Calculated properties

With PBE, we obtain for Sc2ZrN2S2 in P-6m2 (on the lattice of Lu2ZrN2S2) an average nearest-neighbour interatomic distance of 2.409 angstrom and an average distance from the Sc site to its 6 nearest neighbors of 2.557 angstrom.

Measurements on PbZrO3 (Pbam) find a volume of 14.25 Å³/atom (300 K, diffraction). Calculations on cubic PbZrO3 in Pm-3m with PBE yield a mean atomic volume of 14.6 Å3/atom.

With MACE-MPA-0 (machine-learned potential), we obtain for B1 Li1 Se2 in No. 160 (remark: doubtful: the cell is unstable against strain in DFT) a C11 of 31.07 GPa, a C12 of 70.93 GPa, a C13 of 22.97 GPa, a C33 of 100.9 GPa and a C44 of 15.52 GPa.

Calculations on the scandium titanium oxide ScTiO$_{3}$ in No. 167 with PBEsol yield a density of states N(E) averaged over approximately E$_{F}$ ± 0.2 eV of 0.447 states/eV per atom, a degree of spin polarisation around E$_{F}$ of 73.64 % and a largest local magnetic moment (spin contribution) of 0.539 Bohr magnetons.

Calculations on B2 ruthenium aluminide in No. 221 (+1% biaxial strain in the (111) plane) with r²SCAN yield a lowest zone-center optical phonon frequency (negative if imaginary) of 308.8 cm^-1.

Calculations on cubic zinc telluride (+1% biaxial strain in the (001) plane) with r²SCAN yield an energy relative to the unstrained structure of 1.209 meV per atom and an average in-plane stress (σ$_{xx}$ + σ$_{yy}$)/2 (tensile > 0) of 0.637 GPa.

Calculations on Pb1 Pt1 S1 Te1 in No. 160 with PBEsol yield a density of states N(E) averaged over approximately E$_{F}$ ± 0.2 eV of 0.401 states/eV per atom and a mean Fermi velocity ⟨v$_{F}$⟩ of 6.955 10⁵ m/s.

Calculations on intermetallic YHf$_{2}$Ta in No. 25 with PBE yield a unit-cell parameter a of 3.166 angstrom, a unit cell dimension b of 5.055 angstrom, a unit cell dimension c of 5.768 angstrom, a calculated density of 11.28 g/cm3, an average nearest-neighbour interatomic distance of 3.066 angstrom and a d$_{min}$(Y–first shell) of 3.165 angstrom.

Calculations on the yttrium indium nitride Y$_{2}$InN$_{3}$ in No. 71 with PBEsol yield a conduction-band effective mass of 0.36 m_0.

Calculations on Ge5 Sn2 Te7 in No. 12 with PBEsol yield a theoretical bandgap energy of 0.00 eV.

With PET-OMat-S (machine-learned potential), we obtain for CoRu2Ni in P-6m2 a C44 of 100.7 GPa, a VRH Poisson's ratio of 0.289, a polycrystalline longitudinal elastic wave velocity v$_{l}$ of 5.993 km s⁻¹, a polycrystalline transverse sound velocity of 3.262 km s⁻¹ and a Debye temperature derived from elastic moduli of 468.4 K.

With rev-vdW-DF2, we obtain for B1 Ga1 P1 Sb1 in No. 160 a density of states N(E) averaged over approximately E$_{F}$ ± 0.2 eV of 0.352 states/eV per atom and a mean Fermi velocity ⟨v$_{F}$⟩ of 8.962 10⁵ m/s.

In the lab, Be4TeO7 (F-43m) shows a = 7.577 Å (cubic, neutron powder diffraction) and a density of 4.2 g/cm³ (cubic, powder, measured density). Calculations on Be4TeO7 in F-43m with PBEsol yield a unit-cell parameter a of 7.605 angstrom, a calculated density of 4.163 g/cm3 and an average nearest-neighbour interatomic distance of 1.655 angstrom.

With HSE06@PBE, we obtain for Li16 N8 O1 Sb2 in No. 148 a theoretical smallest valence-to-conduction band gap at the same k-point of 3.604 eV.

Calculations on MnP-type palladium monosilicide in No. 62 (+3% biaxial strain in the (010) plane) with PBEsol yield a first-shell Pd bond distance (max.) of 2.948 angstrom and a lattice strain Δd/d$_{0}$ of the (010) planes of -5.065 %.

With PBE+D3(BJ), we obtain for Bi1 Sb1 Se3 in No. 160 (-1.5% uniaxial strain along [11-20], other dimensions held) an average nearest-neighbour interatomic distance of 2.852 angstrom, a d$_{min}$(Se–first shell) of 2.795 angstrom and a first-shell Se bond distance (max.) of 3.055 angstrom.